Calculated properties

| formula | symmetry | case | method | remark | result | observed |
|---|---|---|---|---|---|---|
| CuGaSSe | Cc | (010) surface, 7.8 Å film | DFT (LDA) | - | ionization potential 5.39 eV | - |
| MgZn4Te5 | R3m | - | DFT-PBEsol | - | volume 28.9 Å³/atom | - |
| ordered NiGe0.5Si0.5 | P21/m | (010)-oriented surface, 6.9 Å film | DFT-PBE | - | mean distance to the nearest neighbour 2.287 Å; distance between the film's outermost nuclei 5.369 Å; shortest distance between two atoms 2.258 Å | - |
| Zr2TiSi3O12 | P2 | - | PBE+U | - | energy of mixing from TiSiO4 and ZrSiO4 in the P2 structure -5.903 meV/atom | - |
| InS (indium monosulfide) | - | substitutional Ge impurity at the In site (Ge_{In}) in a sheet, 25% Ge | DFT-r2SCAN | doubtful | work function 4.25 eV | - |
| SnSi2Ge3 | Imm2 | - | PET-OMat-S (machine-learned potential) | - | bulk modulus 60 GPa | - |
| CuBiOTe | P4/nmm | (100)-oriented surface, 6.0 Å film | DFT-PBE | doubtful | work function 3.61 eV | - |
| α-cristobalite germanium dioxide | P41212 | - | PET-MAD-S 1.6 (machine-learned potential) | - | volume 14.7 Å³/atom | GeO2 (P42/mnm): volume 9.21 Å³/atom (diffraction) |